{"formula": "Sc2InTe (scandium indium telluride)", "sg": "R3m, no. 160", "xc": "PBEsol", "remark": "doubtful", "mean Fermi velocity [10⁵ m/s]": 2.857}
{"formula": "Cd2NH", "sg": "R-3m, no. 166", "xc": "LDA", "energy of formation [eV per atom]": 0.47}
{"formula": "lithium metatitanate", "sg": "Cmmm, no. 65", "xc": "r2SCAN", "energy of formation [eV per atom]": -2.84, "experiment": "Li2TiO3 (C2/c): formation enthalpy -1670.7 kJ/mol (298.15 K)"}
{"formula": "V-Pd-Au compound VPd2Au", "sg": "P4/mmm, no. 123", "case": "-0.75% uniaxial deformation along [100]", "xc": "SevenNet-0 (machine-learned potential)", "lowest optical phonon at the zone centre (negative if imaginary) [cm⁻¹]": 71.36}
{"formula": "TiMnRhSi (titanium manganese rhodium silicide)", "sg": "F-43m, no. 216", "xc": "r2SCAN", "mean electron mass [electron masses]": 0.56}
{"formula": "silver cadmium iodide", "sg": "P-42m, no. 111", "xc": "LDA (VWN)", "hole mass (harmonic mean over directions) [m_e]": 0.542}
{"formula": "Ca2SrBaSb2O", "sg": "I4mm, no. 107", "case": "biaxial ε∥ = -2.4%, (001) plane", "xc": "WC", "calculated smallest direct gap [eV]": 0.518}
{"formula": "Zr6Cr3Ir2Pd", "sg": "Cmmm", "xc": "r2SCAN", "volume [Å³ per atom]": 17.7}
{"formula": "Al2HfO5", "sg": "C2/c", "xc": "r2SCAN", "remark": "without LO-TO splitting", "top optical phonon [cm⁻¹]": 819}
{"formula": "LaY2LuO6", "sg": "P3m1", "xc": "SCAN+rVV10", "remark": "doubtful: it includes the strain energy of another functional's geometry", "energy of formation [eV per atom]": -3.88}
{"formula": "PtRuNi2Si2 (platinum ruthenium nickel silicide)", "sg": "P4mm, no. 99", "xc": "HSE06", "energy of formation [eV per atom]": -0.63}
{"formula": "PbGe3Si2N8", "sg": "R-3m, no. 166", "xc": "r2SCAN", "hole mass (harmonic mean over directions) [m_e]": 0.721}
{"formula": "S", "sg": "P3221", "case": "-0.75% uniaxial strain along [0001]", "xc": "HSE06+D3", "lowest optical phonon at the zone centre (negative if imaginary) [cm⁻¹]": 19.04}
{"formula": "Al3Hf6CN2", "sg": "C2/m, no. 12", "xc": "PBEsol", "lowest optical phonon at the zone centre (negative if imaginary) [cm⁻¹]": 109.1}
{"formula": "LN", "sg": "P4mm, no. 99", "xc": "LDA", "calculated band gap [eV]": 1.59, "experiment": "LiNbO3 (R3c): optical gap 3.78 eV (single crystal, indirect, non-reduced crystal, optical absorption)"}
{"formula": "Ba2AgAuSb2 (barium silver gold antimonide)", "sg": "Pc, no. 7", "case": "+1% uniaxial deformation along [100]", "xc": "SevenNet-0 (machine-learned potential)", "remark": "without LO-TO splitting", "top optical phonon [cm⁻¹]": 133}
{"formula": "strontium hafnate", "sg": "R-3, no. 148", "case": "biaxial ε∥ = +1%, (0001) plane", "xc": "PBEsol", "remark": "without LO-TO splitting", "top optical phonon [cm⁻¹]": 642}
{"formula": "orthorhombic barium disilicide", "case": "+1% uniaxial deformation along [001]", "xc": "r2SCAN", "volume [Å³ per atom]": 29.7, "experiment": "unstrained BaSi2 (Pnma): volume 29.03 Å³/atom (diffraction)"}
{"formula": "ZnPI", "sg": "Cmcm, no. 63", "xc": "HSE06+D3(BJ)", "volume [Å³ per atom]": 26.0}
{"formula": "NaCaLuH6 (sodium calcium lutetium hydride)", "sg": "P-6, no. 174", "case": "biaxial ε∥ = -0.5%, (0001) plane", "xc": "PBEsol+SOC", "calculated smallest direct gap [eV]": 3.469}
{"formula": "Sr4PbTeSe4", "sg": "I4/m", "xc": "MACE-MPA-0 (machine-learned potential)", "volume [Å³ per atom]": 32.3}
{"formula": "YAgSSe", "sg": "R3m, no. 160", "xc": "PBEsol", "energy of formation [eV per atom]": -1.24}
{"formula": "NaK2IBr2", "sg": "Immm, no. 71", "xc": "PBEsol", "longitudinal speed of sound in a polycrystal [km/s]": 2.895, "transverse speed of sound in a polycrystal [km/s]": 1.611, "elastic Debye temperature [K]": 164.4}
{"formula": "In5AlP6 (indium aluminum phosphide)", "sg": "P3m1, no. 156", "xc": "PET-OMAD-S (machine-learned potential)", "elastic constant C44 [GPa]": 26.95, "Poisson's ratio (Hill average)": 0.296, "Vickers hardness (empirical estimate) [GPa]": 4.714, "longitudinal speed of sound in a polycrystal [km/s]": 4.931, "transverse speed of sound in a polycrystal [km/s]": 2.652, "elastic Debye temperature [K]": 303.4}
{"formula": "Sn4S7Se", "sg": "R3m, no. 160", "case": "at a pressure of 6 GPa", "xc": "r2SCAN", "lattice constant a [Å]": 7.179, "lattice constant c [Å]": 17.45, "density [g/cm³]": 4.976, "mean distance to the nearest neighbour [Å]": 2.547, "shortest distance from Se to its first shell of neighbours [Å]": 2.643, "longest distance from Se to its first shell of neighbours [Å]": 2.643}
{"formula": "AlZnPS", "sg": "R3m, no. 160", "case": "biaxial ε∥ = -1%, (10-10) plane", "xc": "r2SCAN", "lattice constant c [Å]": 18.56, "density [g/cm³]": 3.269, "mean distance to the nearest neighbour [Å]": 2.304, "shortest distance from S to its first shell of neighbours [Å]": 2.292, "longest distance from S to its first shell of neighbours [Å]": 2.375, "strain normal to the (10-10) plane [%]": 0.726}
{"formula": "InFeVBr6 (indium iron vanadium bromide)", "sg": "P312, no. 149", "xc": "PBEsol+SOC", "remark": "not the ground state", "density of states within about 0.2 eV of the Fermi level [states/eV per atom]": 1.310, "largest spin moment on one atom [μB]": 3.511, "largest orbital moment on one atom, in size [μB]": 0.168}
{"formula": "molybdenum diarsenide", "sg": "C2/m, no. 12", "case": "initial space group C2/m", "xc": "LAK", "remark": "doubtful: it includes the strain energy of another functional's geometry", "energy of formation [eV per atom]": -0.17}
{"formula": "Y2Zr2O7", "sg": "C2/m", "xc": "PBEsol", "lowest optical phonon at the zone centre (negative if imaginary) [cm⁻¹]": 68.34, "mean lattice thermal conductivity at 300 K [W/(m K)]": 4.005, "mean lattice thermal conductivity at 300 K with a single isotope of each element [W/(m K)]": 4.011}
{"formula": "Ga3AlSb4", "sg": "P3m1", "xc": "optB86b-vdW", "volume [Å³ per atom]": 29.4}
{"formula": "MgH4O2Cl2", "sg": "C2/m, no. 12", "xc": "r2SCAN", "static permittivity": 5.7}
{"formula": "PdTeSe", "sg": "P2_1/m, no. 11", "xc": "HSE06", "calculated band gap [eV]": 0.00}